First-principles data

Q: What does r2SCAN+U ΔSCF give for B2Ba2MgO6 (R-3m, No. 166)?
A: The Stokes shift of the Ce³⁺ emission is 0.75 eV.

Task: estimate the r2SCAN result for Y12Ni6Ge (Im-3).
Answer: bulk modulus B_0 60 GPa

Task: estimate the the study of a defect in DD-RSH-CAM (with r2SCAN's lattice and size correction) result for vanadium replacing titanium in Ruddlesden-Popper distrontium titanate.
Answer: donor ionisation energy E_C − E_D calculated with DD-RSH-CAM 3.16 eV

Task: estimate the r2SCAN+rVV10 result for a neutral indium monovacancy (VIn) in Bi2In3S7 (Cmc21, No. 36).
Answer: change in net spin moment caused by a single vacancy 0.00 μ_B

Q: What does r2SCAN+U give for O4WY (Cmmm, No. 65)?
A: The net magnetic moment μ is 0.00 μB per atom.

Q: What does r2SCAN give for BaP2Pd2Th (P-3m1, No. 164)?
A: The ρ is 8.01 g/cm^3, the energy above the lowest-energy combination of other phases is -40 meV atom⁻¹, the cohesive energy E_c is 5.12 eV atom⁻¹ and the electronic density of states at the Fermi level N(E_F) is 0.11 per eV per atom.

Task: estimate the HSE06 result for AlGaMgO4 (Imma, No. 74).
Answer: computed band-gap energy 5.29 eV

Task: estimate the a hydrogen-like model (on r2SCAN's band mass) result for As on Ge's site in Sn3GeO8 (Immm) (remark: a hydrogen-like estimate).
Answer: HSE06 donor charge transition level below the conduction band minimum 0.02 eV and HSE06 depth of the defect's deepest level from the nearer band edge 0.02 eV

Task: estimate the r2SCAN+rVV10 result for BaPd3Si (011) (Imma, No. 74).
Answer: WF 3.64 eV

Task: estimate the r2SCAN result for the (211) surface of MgZrGa2 (P4/mmm).
Answer: surface formation energy 1.33 J/m²

Q: What does r2SCAN give for In4Sb3N (P-43m)?
A: The bulk modulus B_0 is 54 GPa.

Task: estimate the r2SCAN result for Y4Rh9Si5 (R-3m).
Answer: bulk modulus B_0 176 GPa

Task: estimate the r2SCAN result for MgPdZn2 (Fm-3m, No. 225).
Answer: ρ 7.29 g/cm^3, energy above the lowest-energy combination of other phases 82 meV atom⁻¹, cohesive energy E_c 2.56 eV atom⁻¹ and electronic density of states at the Fermi level N(E_F) 0.27 per eV per atom

Task: estimate the r2SCAN+rVV10 result for NbTe2 (P63/mmc).
Answer: ρ 6.92 g/cm^3, energy above the lowest-energy combination of other phases -49 meV atom⁻¹, cohesive energy E_c 4.47 eV atom⁻¹ and electronic density of states at the Fermi level N(E_F) 0.31 per eV per atom
In the lab, NbTe2 (hexagonal) shows a density of 7.6 g/cm³ (298 K).

Task: estimate the r2SCAN+rVV10 result for CrTe4Ti (C2/m, No. 12).
Answer: ρ 6.27 g/cm^3, energy above the lowest-energy combination of other phases 14 meV atom⁻¹, cohesive energy E_c 3.68 eV atom⁻¹ and electronic density of states at the Fermi level N(E_F) 0.35 per eV per atom

Q: What does RPBE give for Ba6Mg23 (111) (Fm-3m, No. 225) (slab: large)?
A: The RPBE-calculated chlorine adsorption energy ΔE_Cl* is -2.85 eV, the OH adsorption energy (RPBE) is -1.88 eV and the difference in adsorption energy (Cl minus OH) calculated with the RPBE functional is -0.97 eV.

Task: estimate the HSE06 with spin-orbit coupling where it matters, averaged at 300 K, over all directions result for Ag2GeHgSTe3 (Cm, No. 8).
Answer: HSE06 mean hole effective mass m_h* 0.32 m_e

Q: What does r2SCAN give for CaFNaO10Si4Sr (120) (P-1, No. 2)?
A: The surface formation energy is 1.03 J/m².

Task: estimate the HSEsol result for CaNbO4 (P21/c, No. 14).
Answer: ΔE_f -2.76 eV atom⁻¹

Q: What does r2SCAN give for AlB2Ir5Sc2 (211) (P4/mbm, No. 127)?
A: The surface formation energy is 2.52 J/m².

Task: estimate the r2SCAN result for AcNaS2 (102) (I41/amd, No. 141) (remark: perhaps lowered by a distortion).
Answer: surface formation energy 0.53 J/m²

Task: estimate the r2SCAN result for an interstitial oxygen atom (O_{i}) in Hf5N2Zr2 (C2/m, No. 12).
Answer: interstitial oxygen binding energy 5.59 eV, relaxation volume of one O interstitial 0.5 Å³ and total magnetic moment of the cell with one extra O atom relative to the pristine cell 0.00 μ_B

Task: estimate the r2SCAN+rVV10 result for thallium bismuth disulfide (R-3m, No. 166).
Answer: bulk modulus B_0 49 GPa
Experiment gives it a bulk modulus of 37.65 GPa (powder, equation of state under pressure).

Q: What does BEEF-vdW give for MAX-phase CGaMo2 (compare: mixture)?
A: The BEEF-vdW formation energy is -0.102 eV atom⁻¹, the formation energy uncertainty from the BEEF-vdW ensemble is 0.127 eV atom⁻¹, the ensemble spread of the energy of decomposition into competing phases is 29 meV atom⁻¹ and the share of ensemble functionals that energetically favor it over the mixture of competing phases is 38 %.

Q: What does r2SCAN give for the (112) surface of SrCu6Si2 (P4/mmm)?
A: The surface formation energy is 1.29 J/m².

Task: estimate the r2SCAN, against HSE06's band edges result for interstitial Se in Zn3Mo2O9 (P21/m).
Answer: donor ionisation energy (E_C − E_D) 2.75 eV, defect acceptor level above the valence band edge 2.96 eV and energy separation between the deepest defect level and the nearest band edge 1.74 eV

Task: estimate the r2SCAN result for In2OY4 (001) (I4/mmm, No. 139).
Answer: surface formation energy 0.75 J/m²

Q: What does r2SCAN+rVV10 give for Ge10Sc11 (I4/mmm, No. 139)?
A: The atomic volume is 19.1 Å³/atom.

Q: What does HSE06 give for Ba3Co2O7 (Ccce, No. 68)?
A: The computed band-gap energy is 1.21 eV.

Task: estimate the r2SCAN, against HSE06's band edges result for an interstitial phosphorus atom (P_{i}) in pyrochlore scandium digermanate.
Answer: donor ionisation energy (E_C − E_D) 2.13 eV, defect acceptor level above the valence band edge 3.47 eV and energy separation between the deepest defect level and the nearest band edge 2.17 eV

Task: estimate the HSE06 result for monoclinic zinc tungsten oxide.
Answer: computed minimum direct band gap 4.56 eV, computed band gap with SOC 4.52 eV, ρ 7.85 g/cm^3 and energy above the lowest-energy combination of other phases 15 meV atom⁻¹
Experimentally, it has a density of 7.872 g/cm³ (sanmartinite (wolframite type), 298 K, X-ray density, X-ray diffraction).

Q: What does r2SCAN give for B2Fe4MnP (102) (I4/mcm, No. 140) (slab: large)?
A: The r²SCAN adsorption energy of F is -1.214 eV.